DFT results

When CuAl5 in Pmmn (at 1.5 GPa) is calculated with PBEsol, the DOS within ~0.4 eV of E_F is 0.390 states/eV per atom.

We ran PBEsol on InBNSb in P3m1 (+0.75% (112̄0) biaxial strain) (remark: doubtful) and found that its mean magnitude of the group velocity on the Fermi surface is 3.817 10⁵ m/s.

We ran rev-vdW-DF2 on Pb₅MgS₄Se₂ in Amm2 and found that its harmonic average of the effective mass of holes over crystal directions is 0.343 mₑ.

We ran SevenNet-l3i5 (machine-learned potential) on Ca2FeSbO6 in P21/m (at 1.5 GPa) (remark: not the ground state) and found that its mean atomic volume is 12.0 Å³/atom.

When SrHfRu₄Si₄ in C2/m is calculated with PBEsol, the mean atomic volume is 16.1 Å³/atom.

We ran r²SCAN on CaMgNH in I-4m2 and found that its harmonic average of the effective mass of holes over crystal directions is 1.020 mₑ.

We ran PBEsol on Sc₂InGaS₆ in R3 and found that its lowest q = 0 optical phonon frequency ν_opt (minus sign if imaginary) is 77.69 1/cm.

We ran HSE03 on a two-dimensional (2D) nanosheet of WMoSe₄ (both in-plane lattice constants changed by +4%) and found that its E_vac − E_CBM is 4.34 eV.

When bcc Fe in Im-3m is calculated with PBEsol, the bulk elastic modulus is 216 GPa. In experiments on it, the bulk modulus is 170 GPa (isothermal).

We ran r²SCAN on Sr2ZnBi2 in Ibam (+1.2% uniaxial strain along [001]) and found that its calculated band gap is 0.00 eV.

We ran r²SCAN on YTaO₄ in P4̄m2 and found that its calculated smallest valence-to-conduction band gap at the same k-point is 3.292 eV. Experiment gives YTaO4 (C2/c) an optical gap of 5.0 eV (single crystal, absorption edge from Tauc plots of polarized transmittance).

We ran PBEsol on Sn₂Si₆C₇Ge in P3m1 (-3% (0001) biaxial strain) and found that its lattice strain Δd/d_0 of the (0001) planes is 7.537 %.

When Ca6MgTl in R-3m (+1.5% biaxial strain in the (0001) plane) is calculated with PBEsol, the mean atomic volume is 33.9 Å³/atom.

When Ta₆ZrSiC₄ in P6̄m2 is calculated with PBE, the ΔE_f is -0.52 eV per atom.

We ran HSE06@PBE on InGa₂P₃ in P3m1 (+1% (0001) biaxial strain) and found that its calculated band gap is 1.74 eV.

When HfZrN in Cmmm (+2% [010] uniaxial strain) is calculated with r²SCAN+SOC, the DOS within ~0.2 eV of E_F is 0.423 states/eV per atom, the strain energy is 5.668 meV/atom and the stress along the uniaxial loading direction (positive for tension) is 5.687 GPa.